DFT results

Task: estimate the r2SCAN meta-GGA result for Sr2RhGaN [P4/mmm, no. 123].
Answer: mean atomic volume 22.2 Å3/atom

Q: What does rigid-ion Morse (force field) give for antiferrodistortive SrTiO3 (remark: doubtful)?
A: The mean atomic volume is 12.1 Å3/atom.
In the lab, SrTiO3 (I4/mcm) shows a volume of 11.84 Å³/atom (diffraction).

Task: estimate the PET-OMat-S+D3(BJ) (machine-learned potential) result for SbNS2F6 [C2/m, no. 12] (at 1 GPa).
Answer: mean atomic volume 16.0 Å3/atom

Q: What does AM05 give for CaVZnF6 [P312]?
A: The mean atomic volume is 13.4 Å3/atom.

Q: What does mBEEF give for TiNb2Mo3 [Cmmm, no. 65]?
A: The mean atomic volume is 16.0 Å3/atom.

Q: What does BEEF-vdW give for Mg6NiPtPd4 [I4/mmm, no. 139]?
A: The mean atomic volume is 16.1 Å3/atom.

Q: What does vdW-DF-cx give for cubic Sr2Si [Fm-3m] (+1.6% biaxial strain in the (001) plane)?
A: The mean atomic volume is 37.0 Å3/atom.
Experimentally, unstrained Sr2Si (Pnma) has a volume of 33.35 Å³/atom (diffraction).

Q: What does HSE06 hybrid DFT give for BaAg2SiSe4 [I-42m, no. 121] (+0.5% biaxial strain in the (001) plane)?
A: The mean atomic volume is 26.6 Å3/atom.

Task: estimate the MS1 result for CuBC4N4 [P-43m, no. 215].
Answer: mean atomic volume 15.8 Å3/atom

Q: What does r2SCAN+D3(BJ) give for BeCu2GeTeSe3 [P1, no. 1]?
A: The mean atomic volume is 21.2 Å3/atom.

Q: What does rev-vdW-DF2 give for γ-InSe (-1.6% uniaxial strain along [11-20])?
A: The mean atomic volume is 29.7 Å3/atom.

Q: What does r2SCAN meta-GGA give for ZrTiPt2Si2 [P-4m2]?
A: The mean atomic volume is 17.9 Å3/atom.

Task: estimate the PET-OMat-S (machine-learned potential) result for Zr6GaZn [P-6m2, no. 187].
Answer: mean atomic volume 20.8 Å3/atom

Task: estimate the DFT-LDA result for VWRhAu [Pmmm, no. 47].
Answer: mean atomic volume 14.2 Å3/atom

Q: What does DFT (PBEsol) give for LiAlS2O8 [C2/m]?
A: The mean atomic volume is 11.1 Å3/atom.

Task: estimate the SevenNet-0 (machine-learned potential) result for VO [P-62m, no. 189] (remark: doubtful: it relaxed to a cell whose proportions differ from the given one's by over 8%).
Answer: mean atomic volume 11.5 Å3/atom
In experiments on VO (Fm-3m), the volume is 8.74 Å³/atom (diffraction).